When Cr2FeGaN in P4/mmm (+1.2% biaxial strain in the (001) plane) is calculated with HSE06 hybrid DFT, the largest local spin magnetic moment μ_spin is 2.582 μ_B.
We ran HSE06 hybrid DFT on TaNbVWTe8 in Cm (+4.5% biaxial strain in the (100) plane, other dimensions held) and found that its calculated band-gap energy is 0.00 eV.
We ran SevenNet-0 (machine-learned potential) on CoCu₄In in F4̄3m, no. 216 (+1.6% biaxial strain in the (001) plane, other dimensions held) and found that its elastic strain energy is 5.457 meV per atom and its half-trace of the in-plane stress tensor (compression negative) is 3.865 GPa.
When FePt₅ in C2/m, no. 12 is calculated with r2SCAN meta-GGA, the total magnetic moment per atom is 0.83 μ_B/atom.
We ran HSE06 hybrid DFT on BeCdSnO4 in I-4 and found that its a-axis lattice constant is 5.018 Å, its lattice parameter c is 7.510 Å, its volumetric mass density is 5.342 g/cm^3 and its average nearest-neighbor distance ⟨dNN⟩ is 1.759 Å.
When WV₂MoSe₈ in Cm, no. 8 is calculated with r²SCAN+D3(BJ), the shortest V nearest-neighbour distance is 2.423 Å and the maximum first-shell bond length around vanadium is 2.497 Å.
When Ti3Al in P63/mmc (+0.5% biaxial strain in the (11-20) plane) is calculated with HSE06 hybrid DFT, the elastic strain energy is 0.632 meV per atom and the half-trace of the in-plane stress tensor (compression negative) is 0.856 GPa.
When V₅MnCo₄ in P4/mmm, no. 123 is calculated with MACE-MPA-0 (machine-learned potential) (remark: doubtful: it relaxed to a cell whose proportions differ from the given one's by over 8%), the min. optical phonon freq. at Γ (imag. as negative) is 69.34 cm^-1.
We ran DFT (PBEsol) on ScGa₃Al₃N₇ in Cm, no. 8 (-1.5% uniaxial strain along [010]) and found that its V/N is 11.3 Å^3/atom.
When CdMg4O5 in I4/mmm is calculated with DFT (PBEsol), the calculated band-gap energy is 1.39 eV.
When La8Cu2Ag in C2/m (-0.8% biaxial strain in the (010) plane) is calculated with r2SCAN meta-GGA, the maximum first-shell bond length around lanthanum is 3.832 Å and the ε⊥ (normal to the (010) plane) is 0.735 %.
When TiCrNb₁₆ in C2/m, no. 12 is calculated with MACE-MPA-0 (machine-learned potential), the heat of formation is 0.02 eV atom⁻¹.
When gamma-manganese monosulfide (at 0.5 GPa) is calculated with BLYP (remark: not the ground state; doubtful: so small a gap may close between the k-points), the calculated band-gap energy is 0.10 eV.
When CsScMgF6 in P312 is calculated with SevenNet-0 (machine-learned potential), the elastic stiffness constant C44 is 9.31 GPa, the νH is 0.312, the longitudinal wave velocity of the polycrystalline aggregate is 3.781 km s⁻¹, the isotropic aggregate VS is 1.977 km s⁻¹ and the θD from elastic constants is 246.3 K.
We ran DFT (PBEsol) on Cd₂SnGeP₃As in P1, no. 1 and found that its V/N is 24.3 Å^3/atom.
When CaZrO3 in R-3c is calculated with MACE-MPA-0 (machine-learned potential) (remark: without LO-TO splitting), the top zone-centre optical mode is 741 cm^-1.
We ran PBEsol+DMFT on PtCo2Ni2Al5 in R3m and found that its largest persistent d-electron local moment in the paramagnet is 0.376 μ_B, its maximum equal-time d-shell moment is 1.355 μ_B and its m*/m_band is 1.483.
When C6H7N3OS (P21/c) at ambient pressure is measured, the volume is 9.96 Å³/atom (294 K, diffraction). When C₆H₇N₃OS in P2₁/c, no. 14 (at 4 GPa) is calculated with DFT-LDA, the V/N is 8.2 Å^3/atom.
In experiments on Ni3Fe (Pm-3m), the C44 is 124 GPa (298 K) and the ordered moment is 3 μB (for Fe, ordered alloy, approximate value, neutron scattering). In experiments on Ni3Fe (phase not stated), the Debye temperature is 400 K (calorimetric, approximate value, specific heat). When L12 Ni3Fe in Pm-3m is calculated with HSE06 hybrid DFT, the elastic stiffness constant C44 is 145.1 GPa, the largest local spin magnetic moment μ_spin is 3.569 μ_B, the νH is 0.251, the longitudinal wave velocity of the polycrystalline aggregate is 6.171 km s⁻¹, the isotropic aggregate VS is 3.561 km s⁻¹ and the θD from elastic constants is 525.1 K.
When Mg2Sc2S3Te2 in P-3m1 is calculated with rev-vdW-DF2, the V/N is 25.8 Å^3/atom.
When C₂H₆Cd in P2₁/c, no. 14 (+4.5% shear strain between [010] and [100]) is calculated with r²SCAN+D3(BJ) (remark: doubtful), the hole eff. mass (directional harmonic avg.) is 1.358 mₑ.
We ran PET-OMat-S (machine-learned potential) on Ru₅CoNi in R3m, no. 160 and found that its V/N is 13.1 Å^3/atom.
We ran DFT (PBEsol) on Mg₂SnSiN₄ in I4̄, no. 82 (+1% uniaxial strain along [001]) and found that its static dielectric constant ε0 is 9.4.
When Ag₂ZnGeSe₂Te₂ in C2, no. 5 is calculated with r2SCAN meta-GGA, the heat of formation is -0.27 eV atom⁻¹.